Simulation summary

[r²SCAN] orthorhombic ordered Si0.5Ge0.5 in Pmm2, #25: lattice parameter a = 3.923 angstrom, b-axis lattice constant = 3.925 angstrom, unit cell dimension c = 16.63 angstrom, crystallographic density D_x = 3.919 g/cc, average nearest-neighbour interatomic distance = 2.391 angstrom, d_min(Si–any atom) = 2.368 angstrom
[GGA-PBEsol] hexagonal WP in P63/mmc, #194: density of states N(E) averaged over approximately E_F ± 0.2 eV = 0.932 states/eV per atom, energy relative to the WC-type phase = 760.7 meV atom⁻¹
[PBE+rVV10L] hexagonal LiCaSn in P63/mmc, #194: calculated band gap = 0.0 eV
[GGA-PBEsol] monoclinic MnVSi2 in P21, #4, -2.4% [010] uniaxial strain: density of states N(E) averaged over approximately E_F ± 0.2 eV = 0.807 states/eV per atom, DOS spin polarization near E_F = 5.14 %, max. atomic spin moment m_s = 0.703 μ_B, strain energy E_s = 7.436 meV atom⁻¹, axial stress under uniaxial loading (tensile positive) = -8.051 GPa
[PET-OMAD-S (machine-learned potential)] rhombohedral SrCaPt3O8 in R3m, #160: V/N = 14 Å^3/atom
[GGA-PBE] tetragonal ordered Fe2Sb0.5P0.5 in P4mm, #99, using the Fe4AsP cell parameters: average nearest-neighbour interatomic distance = 2.269 angstrom, average of the 9 shortest interatomic distances from the Sb site = 2.501 angstrom
[GGA-PBEsol] orthorhombic V2O5 in Pmm2, #25, using the Ta2O5 cell parameters (remark: doubtful: a control may not isolate what it is meant to, or may not be quite as described): density of states N(E) averaged over approximately E_F ± 0.4 eV = 0.239 states/eV per atom
[PET-OMat-S (machine-learned potential)] rhombohedral Co3TeO6 in R3, #146 (remark: not the ground state): V/N = 11 Å^3/atom; vs experiment: Co3TeO6 (C2/c): volume 11.28 Å³/atom (292 K, diffraction)
[GGA-PBEsol] hcp Ru, (10-10) in-plane biaxial strain of +3%, no out-of-plane cell relaxation: density of states N(E) averaged over approximately E_F ± 0.2 eV = 0.897 states/eV per atom, mean Fermi speed = 6.135 10⁵ m/s
[LDA] cubic BaZrO3 in Pm-3m, #221, (001)-plane biaxial strain: +0.75% (remark: without LO-TO splitting): highest phonon wavenumber at q = 0 (without LO–TO splitting) = 529 cm-1; vs experiment: unstrained BaZrO3 (cubic perovskite, Pm-3m): highest zone-centre phonon 516 cm⁻¹ (single crystal, infrared reflectivity with Kramers-Kronig analysis)
[r²SCAN] CuPt-ordered Ga0.5Al0.5As, 2 GPa: lowest optical phonon frequency at Γ (imaginary shown as negative) = 64.82 cm-1
[GGA-PBE] monoclinic HfCo2PdSi4 in Pm, #6, (010)-plane biaxial strain: -2.25%: lattice parameter a = 5.865 angstrom, b-axis lattice constant = 3.097 angstrom, unit cell dimension c = 6.276 angstrom, crystallographic density D_x = 7.720 g/cc, average nearest-neighbour interatomic distance = 2.373 angstrom, minimum first-shell distance around Si = 2.272 angstrom
[PET-OMat-S (machine-learned potential)] rhombohedral ordered Sb0.5P1.5AsGa2 in R3m, #160: lowest optical phonon frequency at Γ (imaginary shown as negative) = 11.61 cm-1
[GGA-PBE] cubic NbMo in Pm-3m, #221: compression modulus = 219 GPa
[GGA-PBE] Hf2PtS5Se, sheet, -1% uniaxial strain in its plane, at right angles to a shortest lattice vector: strain energy E_s = 0.668 meV atom⁻¹, 2D uniaxial stress σ (positive in tension) = -0.523 N/m
[PET-MAD-S 1.6 (machine-learned potential)] monoclinic Ta3WC4 in C2/c, #15: ΔH_f = -0.5 eV atom⁻¹